Calculated properties

[r2SCAN] orthorhombic BaMg2O3 [Immm]: volume = 13.2 Å³/atom
[r2SCAN] orthorhombic CdGaON [Pca21]: volume = 13.4 Å³/atom
[HSE06] trigonal BiCo2O6 [P-31m]: volume = 10.0 Å³/atom
[r2SCAN] monoclinic Cu2CdGeSe3S [Cm]: volume = 22.2 Å³/atom
[HSE06+D3] HgSnS3 [Cmc21]: volume = 21.9 Å³/atom
[HSE06] CdSe [P63mc]: volume = 29.0 Å³/atom
[HSE06] rhombohedral Sr2BN2Br [R-3m]: volume = 21.8 Å³/atom
[r2SCAN] LiNbO2 [P63/mmc]: volume = 9.5 Å³/atom [experiment: volume = 9.66 Å³/atom (diffraction)]
[r2SCAN+rVV10] chalcopyrite magnesium germanium phosphide: volume = 21.9 Å³/atom
[r2SCAN+rVV10] tetragonal BaZnBiAs [I4/mmm]: volume = 28.1 Å³/atom
[r2SCAN] tetragonal Cu8Si [I4/mmm]: volume = 11.5 Å³/atom
[HSE06] monoclinic Ag5BiO4 [P21/c]: volume = 17.1 Å³/atom [experiment: volume = 16.38 Å³/atom (diffraction)]
[r2SCAN] tetragonal KAlTe2 [I4/mcm]: volume = 32.7 Å³/atom
[r2SCAN] Pu2C3-type lanthanum sesquicarbide: volume = 17.2 Å³/atom [experiment: volume = 17.14 Å³/atom (diffraction)]
[r2SCAN+rVV10] monoclinic ZnSnSbP [Cc]: volume = 26.4 Å³/atom
[r2SCAN] monoclinic Ti11O14 [C2/m]: volume = 10.0 Å³/atom